AuInSe2 [R-3m] by LDA (remark: doubtful: it includes the strain energy of another functional's geometry) -> formation energy per atom -0.11 eV per atom
potassium aluminum hydride (K2AlH5) [P4/mmm] by evGW@r2SCAN -> computed E_g^dir 6.130 eV
MgAg2SiSe4 [I-4] by LDA -> electron effective mass 0.12 m₀
intermetallic PdPtAuCu2 [Cm] by PET-OMat-S (machine-learned potential) -> formation energy per atom -0.09 eV per atom
Cs2SeCl4Br2 [I4/mmm], +3% biaxial strain in the (001) plane by GLLB-SC -> computed E_g^dir 3.870 eV
HfTiCu [P4/nmm] by MACE-MPA-0 (machine-learned potential) (remark: without LO-TO splitting) -> maximum zone-center phonon frequency (no LO-TO splitting) 262 cm^-1
Ga2AlNP2 [I-4m2], -1.5% [001] uniaxial strain by PBEsol+D3(BJ) -> E(ε) − E(0) 1.235 meV/atom, uniaxial normal stress (compression negative) -1.459 GPa
Cd4MnSe2Te3 [Imm2] by r2SCAN (remark: not the ground state) -> directionally averaged hole effective mass (harmonic mean) 0.236 m₀, highest spin magnetic moment among all atomic sites 4.553 μ_B
HgIn4Sb4Se [R3m] by PET-OMat-S (machine-learned potential) -> C44 14.50 GPa, VRH Poisson's ratio 0.316, longitudinal sound velocity v_l (polycrystalline) 3.266 km s⁻¹, S-wave velocity of the polycrystalline material 1.694 km s⁻¹, θ_D from elastic constants 171.6 K
AgCu2Br4 [I-4] by MS2 -> DOS within ~0.2 eV of E_F 1.006 states/eV per atom
intermetallic AuInSn [P4_2/mmc] by PET-OMAD-S (machine-learned potential) -> formation energy per atom -0.20 eV per atom
intermetallic BaLa2Hg3 [P4/mmm] by r2SCAN+D3(BJ) -> formation energy per atom -0.59 eV per atom
magnesium iron hydride [Fm-3m], 20 GPa by LDA (VWN) -> computed E_g^dir 1.865 eV
InGa2B2P5 [R3m] by PET-MAD-S 1.6 (machine-learned potential) -> bulk modulus B_0 95 GPa
Mg2Ga2S2Se3 [P-3m1] by PET-OMat-S+D3(BJ) (machine-learned potential) -> C44 13.17 GPa, VRH Poisson's ratio 0.268
dizirconium silicide [I4/mcm] by optB86b-vdW -> mean atomic volume 19.2 Å3/atom; vs experimental value: volume 19.39 Å³/atom (diffraction)
sodium barium cesium chloride (NaBa2CsCl6) [R3] by PBEsol -> formation energy per atom -2.29 eV per atom
CsNaCl2 [P4/nmm] by r2SCAN -> electron effective mass 0.42 m₀
A15 Nb3Sb, 4 GPa by PET-OMAD-S (machine-learned potential) (remark: without LO-TO splitting) -> maximum zone-center phonon frequency (no LO-TO splitting) 246 cm^-1; vs experimental value: Nb3Sb (Pm-3n) at ambient pressure: highest zone-centre phonon 257 cm⁻¹ (single crystal, 283 K, Raman scattering)
hcp argon, 4 GPa by GW (G0W0 from r2SCAN) -> computed E_g^dir 13.48 eV; vs experimental value: Ar (fcc, Fm-3m) at ambient pressure: band gap 14.2 eV
cadmium mercury zinc sulfide (Cd2Hg2ZnS5) [I-4m2], -1.5% (001) biaxial strain, out-of-plane dimension fixed by Stillinger-Weber (force field) -> lowest optical phonon frequency at Γ (imaginary shown as negative) 47.68 cm^-1
intermetallic Sc8Zr2ZnHg [I4/mmm], -1% [110] uniaxial strain by PET-OMAD-S (machine-learned potential) -> lowest optical phonon frequency at Γ (imaginary shown as negative) 59.82 cm^-1
intermetallic Ta4W [R-3m], -4.5% [11-20] uniaxial strain by r2SCAN -> mean lateral strain ε_lat 1.770 %
TiClI3 [P6_3mc], 6 GPa by rVV10 -> mean atomic volume 30.9 Å3/atom
cesium telluride [Pnma] by r2SCAN+D3(BJ) (remark: doubtful: it includes the strain energy of another functional's geometry) -> formation energy per atom -1.26 eV per atom; vs experimental value: formation enthalpy -361.42 kJ/mol (solution calorimetry)
Pt2Mo-type MoNi2, -3% (001) biaxial strain by r2SCAN+rVV10 -> mean atomic volume 11.5 Å3/atom
ZrPdCu4 [F-43m] by EAM (force field) -> longitudinal sound velocity v_l (polycrystalline) 4.880 km s⁻¹, S-wave velocity of the polycrystalline material 2.417 km s⁻¹, θ_D from elastic constants 340.1 K
gold silver oxide (AuAgO2) [Pmna] by HSE06 -> computed E_gap 1.78 eV
intermetallic La2AgCd3 [P-6m2], 1.5 GPa by SCAN -> computed E_gap 0.00 eV
HgCdSTe [R3m] by PBEsol -> C44 11.79 GPa, VRH Poisson's ratio 0.366, longitudinal sound velocity v_l (polycrystalline) 3.169 km s⁻¹, S-wave velocity of the polycrystalline material 1.455 km s⁻¹, θ_D from elastic constants 157.7 K
intermetallic TaAl5 [Cm] by HSE12 -> computed E_gap 0.00 eV
IrC [P63/mmc] by MACE-MPA-0 (machine-learned potential) -> mean atomic volume 10.0 Å3/atom